How well do first-principles methods describe HoB2C2 (P4/mbm)?

Volume: calculated: r²SCAN 10.01 Å³/atom; PBE 10.09 Å³/atom | lab: 10.09 Å³/atom (diffraction)